Calculated properties

Calculations on rocksalt cobalt monohydride with GGA-PBEsol yield a net spin moment of 0.6 μB per atom.
With r²SCAN, we obtain for H12CuSnN2O6 in P-1 a net spin moment of 0.0 μB per atom.
With PBE+rVV10L, we obtain for As (arsenic) in Cmce, no. 64 (2 GPa) a theoretical VBM–CBM gap of 0.0 eV. As measured, As (black arsenic, Cmce) at ambient pressure has a band gap of 0.3 eV (direct, bulk).
Calculations on Ge<sub>2</sub>SiN<sub>4</sub> in I-42d, no. 122 (under biaxial strain of -1.2% in the (001) plane) with GGA-PBEsol yield a mean atomic volume of 11 Å³/atom.
With r²SCAN, we obtain for half-Heusler HfCoBi in F-43m a theoretical density of 12.79 g/cm³, an average nearest-neighbour interatomic distance of 2.660 angstrom, a unit cell dimension a of 6.144 angstrom and an average of the 4 shortest interatomic distances from the Hf site of 2.660 angstrom.
With LDA, we obtain for Hf<sub>2</sub>RuNiSi<sub>2</sub> in R-3m, no. 166 a mean atomic volume of 17 Å³/atom.
With SCAN, we obtain for Zr2TiVSi4 in Pmmm a DOS within ~0.2 eV of E<sub>F</sub> of 0.472 states/eV per atom.
With GGA-PBE, we obtain for CoSe (cobalt monoselenide) in P6<sub>3</sub>/mmc, no. 194 (uniaxially strained by -1.2% along [0001]) (remark: doubtful) an average Fermi velocity of 3.291 10⁵ m/s.
With GGA-PBE, we obtain for SrZrFe<sub>4</sub> in F-43m, no. 216 (8 GPa) a largest single-site spin moment (m<sub>max</sub>) of 2.055 μ_B.
Calculations on t-zirconium(IV) oxide (2.5 GPa) with rigid-ion Morse (force field) (remark: doubtful: this method may have relaxed the cell to another structure than the given one) yield a lowest zone-center optical phonon frequency (negative if imaginary) of 447.0 cm⁻¹.
With LDA, we obtain for ordered Zr<sub>0.5</sub>Ti<sub>0.5</sub>S<sub>2</sub> in P-3m1, no. 164 a mean atomic volume of 19 Å³/atom.
Calculations on LiHAs<sub>2</sub>O<sub>6</sub> in R32, no. 155 with PBE+D3(BJ) yield a conduction-band effective mass of 0.22 mₑ.
With AM05, we obtain for La<sub>2</sub>O<sub>3</sub> (lanthanum sesquioxide) in P6/mmm, no. 191 (input structure in space group P-62m) (remark: doubtful: it includes the strain energy of another functional's geometry) an E − E(P-3m1) of 220.3 meV atom⁻¹.
Calculations on ordered Ga<sub>0.5</sub>Al<sub>0.5</sub>P in P3m1, no. 156 with r²SCAN yield a Debye temperature derived from elastic moduli of 491.2 K.
With GGA-PBEsol, we obtain for ZrCo<sub>6</sub>Ge<sub>3</sub>Si<sub>3</sub> in P-6m2, no. 187 (uniaxially strained by +1.6% along [1-100]) a mean atomic volume of 12 Å³/atom.
With r²SCAN, we obtain for ZrTiN in Pmn2<sub>1</sub>, no. 31 (remark: doubtful: it includes the strain energy of another functional's geometry) an E<sub>form</sub> of -1.4 eV/atom.
With r²SCAN, we obtain for Ag<sub>2</sub>PdSn in P3m1, no. 156 (8 GPa) a DOS within ~0.4 eV of E<sub>F</sub> of 0.330 states/eV per atom.
Calculations on PdAu<sub>2</sub>Cu<sub>3</sub>Sn<sub>2</sub> in Pm, no. 6 with PET-OMat-S (machine-learned potential) yield an E<sub>form</sub> of -0.1 eV/atom.
With HSE06@PBE, we obtain for ordered AgTa<sub>0.5</sub>Nb<sub>0.5</sub>O<sub>3</sub> in R3, no. 146 (under biaxial strain of -2% in the (0001) plane) a theoretical lowest direct band-gap energy E<sub>dir</sub> of 3.794 eV.
With HSEsol, we obtain for ordered Al<sub>0.5</sub>Ga<sub>0.5</sub>N in P3m1, no. 156 a theoretical VBM–CBM gap of 4.2 eV.
With r²SCAN, we obtain for MgO in Fm-3m a bulk modulus of 171 GPa. When it is measured, the bulk modulus is 162 GPa (300 K).
Calculations on LiBS<sub>2</sub> (lithium metathioborate) in P3m1, no. 156 (uniaxially strained by +2% along [0001]) with LDA yield a lowest zone-center optical phonon frequency (negative if imaginary) of 123.8 cm⁻¹.
Calculations on Ba<sub>2</sub>TaTiO<sub>6</sub> in P4/mmm, no. 123 with rSCAN yield a DOS within ~0.2 eV of E<sub>F</sub> of 0.231 states/eV per atom.
Calculations on NiHfTa2O8 in P2 with GGA-PBE yield an average of the 6 shortest interatomic distances from the Ni site of 2.115 angstrom.
Calculations on BN in P63/mmc (-0.5% biaxial strain in the (0001) plane) with LDA yield an E<sub>strain</sub> of 1.893 meV atom⁻¹ and a mean in-plane normal stress in the tension-positive convention of -5.897 GPa.
With GGA-PBEsol, we obtain for Cd10SSe9 in Cm (+1.5% shear strain between [010] and [100]) a conduction-band effective mass of 0.05 mₑ.
With HSE06, we obtain for wurtzite InAs in P63mc a theoretical lowest direct band-gap energy E<sub>dir</sub> of 0.220 eV. In experiments on InAs (wurtzite, P63mc), the band gap is 0.44 eV (nanostructure, 300 K, polarized photocurrent spectroscopy).
With GGA-PBEsol, we obtain for WMoN2 in P-3m1 (-2% biaxial strain in the (0001) plane) an average Fermi velocity of 7.187 10⁵ m/s.
Calculations on ZrPtPd<sub>2</sub>Ge<sub>2</sub> in P2/m, no. 10 with PET-OMAD-S (machine-learned potential) yield a bulk modulus of 146 GPa.
Calculations on Pd<sub>6</sub>SiGe<sub>2</sub> in P-6, no. 174 with GGA-PBE yield a theoretical VBM–CBM gap of 0.0 eV.
Calculations on MgCuZnO<sub>3</sub> in P3m1, no. 156 (fixed MgCdZnO<sub>3</sub> cell) with GGA-PBEsol yield a DOS within ~0.2 eV of E<sub>F</sub> of 0.572 states/eV per atom, a spin polarization near E<sub>F</sub> of -54.47 %, an isotropic shear modulus μ (Hill approximation) of 38.50 GPa, an aggregate Young's modulus Y (VRH) of 98.43 GPa, an elastic stiffness c11 of 148.1 GPa and an elastic stiffness c12 of 55.07 GPa.
Calculations on wurtzite magnesium telluride in P6<sub>3</sub>mc, no. 186 with GGA-PBEsol yield a theoretical lowest direct band-gap energy E<sub>dir</sub> of 2.386 eV. Measurements on it find a band gap of 3.49 eV (β, wurtzite, direct).